PBEsol run on cubic Ag (Fm-3m, cubic) finished: intrinsic resistivity at 300 K = 1.6 uOhm cm [experiment: resistivity 1.6 μΩ cm (fcc, 293 K)]
r2SCAN run on hexagonal BaAlGa (P-6m2, hexagonal) finished: volume per atom = 30.0 Å^3/atom
r2SCAN run on matlockite-type BaFI finished: average electron effective mass = 0.48 m_e
PBEsol run on hexagonal PbTe (P-6m2, hexagonal) finished: Debye temperature (elastic) = 124.5 K [experiment: PbTe (cubic, Fm-3m): Debye temperature 125 K (single crystal)]
LDA run on B2 TiRu (Pm-3m, cubic) finished: formation energy from the elements = -0.76 eV per atom [experiment: formation enthalpy -154 kJ/mol (by calorimetry)]
PET-OMAD-S (machine-learned potential) run on trigonal SrCd2As2 (P-3m1, trigonal) finished: stiffness matrix element C44 = 25.18 GPa, isotropic Poisson ratio (VRH) = 0.267, vL (polycrystal) = 3.821 km/s, isotropic aggregate VS = 2.155 km/s, Debye temperature (elastic) = 244.0 K
r2SCAN run on hexagonal ReB2 (P63/mmc), -1% uniaxial strain along [0001] finished: N(E) within ~0.2 eV of EF = 0.191 states/eV per atom, E_strained − E_unstrained = 3.113 meV atom⁻¹, uniaxial stress (+ tensile, − compressive) = -10.92 GPa
PET-OMAD-S (machine-learned potential) run on TlYS2 (R-3m), on the lattice of KYS2 (remark: without LO-TO splitting) finished: maximum zone-center phonon frequency (no LO-TO splitting) = 262 cm-1
PBEsol run on sulvanite-type Cu3NbSe4 (remark: without LO-TO splitting) finished: maximum zone-center phonon frequency (no LO-TO splitting) = 316 cm-1
r2SCAN run on RhIrAgCu (P3m1) finished: formation energy from the elements = 0.16 eV per atom
PBEsol run on cubic Li2CuSn (F-43m, cubic) finished: formation energy from the elements = -0.35 eV per atom
revPBE run on tetragonal Ru2TiAl (P4/mmm, tetragonal) finished: calculated VBM–CBM gap = 0.00 eV
HSE06@PBE run on B1 MgO, at 6 GPa finished: calculated VBM–CBM gap = 6.85 eV [experiment: MgO (rock-salt, Fm-3m) at ambient pressure: band gap 7.8 eV (approximate)]
PET-OMat-S (machine-learned potential) run on layered LiRhO2, +0.8% uniaxial strain along [11-20] finished: lowest q = 0 optical phonon frequency ν_opt (minus sign if imaginary) = 125.0 cm-1
r2SCAN run on rutile GeO2 finished: average electron effective mass = 0.26 m_e
PBEsol run on rock-salt YS, -0.8% biaxial strain in the (001) plane finished: intrinsic resistivity at 300 K = 18.1 uOhm cm
rVV10 run on GaAl2BN4 (I-42m) finished: reciprocal of the direction-averaged inverse hole effective mass = 0.618 m_e
LDA run on trigonal Zr3MoAl2N2 (P3m1, trigonal) (remark: doubtful: it includes the strain energy of another functional's geometry) finished: formation energy from the elements = -1.21 eV per atom
PBEsol run on cubic ReO3 (Pm-3m, cubic), +2.4% biaxial strain in the (001) plane (remark: doubtful) finished: intrinsic resistivity at 300 K = 6.6 uOhm cm [experiment: unstrained ReO3 (Pm-3m): resistivity 10 μΩ cm (300 K)]
PBE run on griceite (LiF) finished: Hill shear modulus = 48.30 GPa, E_Hill = 117.5 GPa, stiffness matrix element C11 = 114.7 GPa, stiffness matrix element C12 = 46.10 GPa, stiffness matrix element C44 = 60.76 GPa [experiment: shear modulus 48.82 GPa (rock salt, 295 K, adiabatic, Hill average from single-crystal constants, ultrasonic pulse), Young's modulus 113 GPa (polycrystal, 298 K), C11 119 GPa (single crystal, 298 K), C12 47.67 GPa (NaCl type, single crystal, 298 K), C44 64.9 GPa (NaCl structure, single crystal, adiabatic, extrapolated to 0 K)]
PBEsol run on tetragonal LaC2 (I4/mmm), -1% uniaxial strain along [110] finished: volume per atom = 16.4 Å^3/atom [experiment: unstrained LaC2 (I4/mmm): volume 16.95 Å³/atom (diffraction)]
LDA (VWN) run on 1T-SnS2, -0.5% biaxial strain in the (0001) plane finished: average electron effective mass = 0.36 m_e
PBEsol run on tetragonal LuNi2Ga2 (I4/mmm, tetragonal) finished: formation energy from the elements = -0.54 eV per atom
PET-OMAD-S (machine-learned potential) run on NaSnP (P63mc) finished: stiffness matrix element C44 = 12.38 GPa, isotropic Poisson ratio (VRH) = 0.254, vL (polycrystal) = 3.771 km/s, isotropic aggregate VS = 2.165 km/s, Debye temperature (elastic) = 244.9 K